DFT results

With PET-OMAD-S (machine-learned potential), we obtain for PdCd7 in Pmm2 a volume of 19 Å³/atom.
With PET-OMat-S (machine-learned potential), we obtain for GaB₃N₂Sb₂ in #25 (remark: doubtful: it includes the strain energy of another functional's geometry) a formation energy of 0.6 eV/atom.
Calculations on indium aluminum oxide (InAlO₃) in #221 (keeping the LaAlO₃ lattice) with AM05 yield a calculated band gap of 0.0 eV.
Calculations on trigonal Mg₃Bi₂ with BLYP+D3(BJ) yield a formation energy of -0.3 eV/atom. Experimentally, Mg3Bi2 (P-3m1) has a formation enthalpy of -155 kJ/mol (La2O3 type (D5_2), 298 K).
Calculations on indium gold gallium antimonide (In₃Au₃GaSb) in #160 with GGA-PBEsol (remark: doubtful: it relaxed to a cell whose proportions differ from the given one's by over 8%) yield a formation energy of -0.1 eV/atom.
With HSE06@PBE, we obtain for Cd₅HgS₂Se₄ in #156 (under biaxial strain of +2.4% in the (0001) plane, other dimensions fixed) a calculated band gap of 1.0 eV.
Calculations on a sheet of O₃Br with revPBE+D3(BJ) yield an electron affinity of 7.4 eV.
With r²SCAN, we obtain for TaSiC₂ in #186 a formation energy of 0.0 eV/atom.
Calculations on Ti4Al2CN in P-3m1 (-2.4% biaxial strain in the (10-10) plane) with PET-OMAD-S (machine-learned potential) yield an energy relative to the unstrained cell of 14.96 meV/atom and a mean in-plane stress, positive in tension of -7.812 GPa.
Calculations on ordered AlSe₀.₅S₀.₅ in #160 with GW (G0W0@PBE) yield a calculated band gap of 2.2 eV.
With SevenNet-l3i5 (machine-learned potential), we obtain for AgAsSe2 in R-3m (at 0.5 GPa) a volume of 22 Å³/atom. In experiments on AgAsSe2 (R-3m) at ambient pressure, the volume is 22.54 Å³/atom (diffraction).
With CHGNet 0.3.0 (machine-learned potential), we obtain for GeHf2O6 in C222 (+1% biaxial strain in the (100) plane) a volume of 22 Å³/atom.
With GGA-PBEsol, we obtain for tungsten molybdenum nitride (W₄Mo₃N₇) in #187 (-1.2% (112̄0) biaxial strain) a density of states within about 0.4 eV of the Fermi level of 0.524 states/eV per atom, an energy relative to the unstrained cell of 7.550 meV/atom and a mean in-plane stress, positive in tension of -10.07 GPa.
Calculations on intermetallic TiMo in #65 with GGA-PBEsol yield a density of states within about 0.2 eV of the Fermi level of 1.138 states/eV per atom and a mean Fermi velocity of 4.650 10⁵ m/s.
Calculations on Pb₃Zn₃TeS₂Se₃ in #157 with GGA-PBE yield a formation energy of -0.5 eV/atom.
With MACE-MPA-0 (machine-learned potential), we obtain for lead bismuth niobium oxide (Pb₂BiNbO₆) in #123 a volume of 16 Å³/atom.
With BLYP+D3(BJ), we obtain for 2H-SnS₂ in #164 (-0.8% (0001) biaxial strain) (remark: doubtful: it relaxed to a cell whose proportions differ from the given one's by over 8%) a volume of 22 Å³/atom.
Calculations on MnBiS₂Cl in #12 with SCAN (remark: doubtful: it includes the strain energy of another functional's geometry) yield a formation energy of -0.9 eV/atom.
With GGA-PBEsol, we obtain for barium gallium tin oxide (BaGa₂SnO₆) in #155 (keeping the BaAl₂SnO₆ lattice) (remark: doubtful: the gap is so narrow that the bands may be crossed or inverted) a calculated smallest direct gap of 0.025 eV.
Calculations on HgMgC₂O₆ in #148 with GGA-PBE yield a density of 5.144 g/cm³, a mean distance to the nearest neighbour of 1.492 Å, a lattice constant a of 4.898 Å, a lattice constant c of 16.08 Å and a mean distance from the Mg site to its 6 nearest neighbours of 2.104 Å.
With revPBE, we obtain for platinum silicide (Pt₂Si₃) in #194 (-0.75% (0001) biaxial strain) a density of states within about 0.2 eV of the Fermi level of 0.307 states/eV per atom, an energy relative to the unstrained cell of 1.842 meV/atom and a mean in-plane stress, positive in tension of -2.358 GPa.
With GGA-PBEsol, we obtain for titanium tantalum vanadium carbide (Ti₂TaVC₄) in #12 (-1.5% (001) biaxial strain) a longest distance from Ti to its first shell of neighbours of 2.200 Å and a strain normal to the (001) plane of 0.800 %.
Calculations on Ti₃SiGe₄ in #215 with PET-OMat-S (machine-learned potential) yield a formation energy of 0.4 eV/atom.
Calculations on KYAg10 in P6/mmm (+1.6% uniaxial strain along [1-100]) with PET-OMAD-S (machine-learned potential) yield an energy relative to the unstrained cell of 1.264 meV/atom and a uniaxial stress, positive in tension of 1.252 GPa.
Calculations on D023-ZrGa₃ with GGA-PBE yield a density of states within about 0.2 eV of the Fermi level of 0.229 states/eV per atom.
Calculations on ordered MoSe₀.₅Te₁.₅ in #11 with rev-vdW-DF2 yield a density of states within about 0.4 eV of the Fermi level of 0.364 states/eV per atom.
Calculations on Sn₃Se₂Te in #71 with GGA-PBEsol yield a density of 6.361 g/cm³, a mean distance to the nearest neighbour of 2.987 Å, a lattice constant a of 4.286 Å, a lattice constant b of 6.086 Å, a lattice constant c of 12.85 Å and a mean distance from the Sn site to its 6 nearest neighbours of 3.035 Å.
With GGA-PBE, we obtain for TiMo5 in P4/mmm (-1% uniaxial strain along [100]) (remark: doubtful: the k-mesh, or the interpolation on it, may be too coarse) a density of states within about 0.2 eV of the Fermi level of 0.550 states/eV per atom.
Calculations on ordered MoS₀.₂₅Se₁.₇₅ in #8 (at 2 gigapascals) with GFN1-xTB (tight binding) yield a volume of 19 Å³/atom.
With GGA-PBE, we obtain for tin zirconium vanadium carbide (Sn₃ZrV₂C₅) in #194 a lattice constant a of 3.330 Å and a lattice constant c of 37.79 Å.
With GGA-PBE, we obtain for HCrO2 in Pnma (remark: doubtful) a largest spin moment on one atom of 2.413 μB.
With GGA-PBEsol, we obtain for Hg2SSe in P-4m2 (-0.5% biaxial strain in the (001) plane) a calculated band gap of 0.0 eV.